rev-vdW-DF2 gives α-Ti (space group P63/mmc) a cell volume per atom of 17.0 Å³ per atom. Experimentally, it has a volume of 17.66 Å³/atom (diffraction).
DFT (PBE) predicts that GaAlO3 (space group Cm) (-3% biaxial strain in the (010) plane) has a cell volume per atom of 9.9 Å³ per atom.
PET-OMat-S (machine-learned potential) gives Li₃SrAlTe₄ (lithium strontium aluminum telluride) (space group #215) ((001) biaxial strain, ε = +1%) a cell volume per atom of 32.2 Å³ per atom.
DFT (PBEsol) predicts that CuPt-ordered Ga2AsSb (space group R3m) has a cell volume per atom of 25.6 Å³ per atom.
r2SCAN meta-GGA predicts that rock-salt CrTe has a cell volume per atom of 23.6 Å³ per atom. As measured, CrTe (P63/mmc) has a volume of 21.31 Å³/atom (diffraction).
PET-OMat-S (machine-learned potential) predicts that Ni₂InGe (nickel indium germanide) (space group #225) has a cell volume per atom of 14.4 Å³ per atom.
MACE-MPA-0+D3(BJ) (machine-learned potential) predicts that AsSe (space group #164) has a cell volume per atom of 22.6 Å³ per atom. Experimentally, AsSe (P21/c) has a volume of 26.61 Å³/atom (diffraction).
PET-OMAD-S (machine-learned potential) gives AlGaPSb (space group #156) a cell volume per atom of 24.4 Å³ per atom.
RPBE predicts that intermetallic CdAl (space group #166) has a cell volume per atom of 20.6 Å³ per atom.
PBE+D3(BJ) gives MoTe₂ (molybdenum telluride) (space group #11) ((001) biaxial strain, ε = -2.4%) a cell volume per atom of 24.0 Å³ per atom. Measurements on unstrained MoTe2 (P63/mmc) find a volume of 24.96 Å³/atom (diffraction).
DFT (PBEsol) gives Ba₂RuNbO₆ (barium ruthenium niobium oxide) (space group #123) ((110) biaxial strain, ε = +3%) a cell volume per atom of 13.6 Å³ per atom.
WC predicts that HfTiWN3 (space group P3m1) has a cell volume per atom of 10.3 Å³ per atom.
r2SCAN+D4 gives wurtzite AlN a cell volume per atom of 10.3 Å³ per atom. Experiment gives it a volume of 10.43 Å³/atom (diffraction).
WC gives ZnGaPS (space group R3m) (-1% biaxial strain in the (0001) plane) a cell volume per atom of 19.6 Å³ per atom.
DFT (PBEsol) gives Ta3WTiC5 (space group Imm2) a cell volume per atom of 10.6 Å³ per atom.
r2SCAN meta-GGA predicts that HfNbAlC (hafnium niobium aluminum carbide) (space group #164) (uniaxial strain ∥ [0001]: -1.5%) has a cell volume per atom of 15.4 Å³ per atom.
revPBE+U predicts that YRh₃C (yttrium rhodium carbide) (space group #221) has a cell volume per atom of 14.7 Å³ per atom.
DFT (PBEsol) predicts that zinc-blende AlP (space group F-43m) has a cell volume per atom of 20.4 Å³ per atom.
SevenNet-l3i5 (machine-learned potential) gives intermetallic Cu₆ZnBi (space group #25) ((010) biaxial strain, ε = +1%) a cell volume per atom of 14.6 Å³ per atom.
revPBE predicts that ZnLa₂Ge₃Si₃ (space group #38) has a cell volume per atom of 22.1 Å³ per atom.
MEAM (force field) gives intermetallic MnFe₄Co₂ (space group #42) ((001) biaxial strain, ε = -0.8%) a cell volume per atom of 11.5 Å³ per atom.
SevenNet-0 (machine-learned potential) gives Mg₂SSe (space group #166) a cell volume per atom of 19.4 Å³ per atom.
AM05 gives zinc-blende BiIn a cell volume per atom of 38.4 Å³ per atom. As measured, BiIn (P4/nmm) has a volume of 29.88 Å³/atom (diffraction).
WC gives AlCdS₂Cl (space group #10) a cell volume per atom of 22.3 Å³ per atom.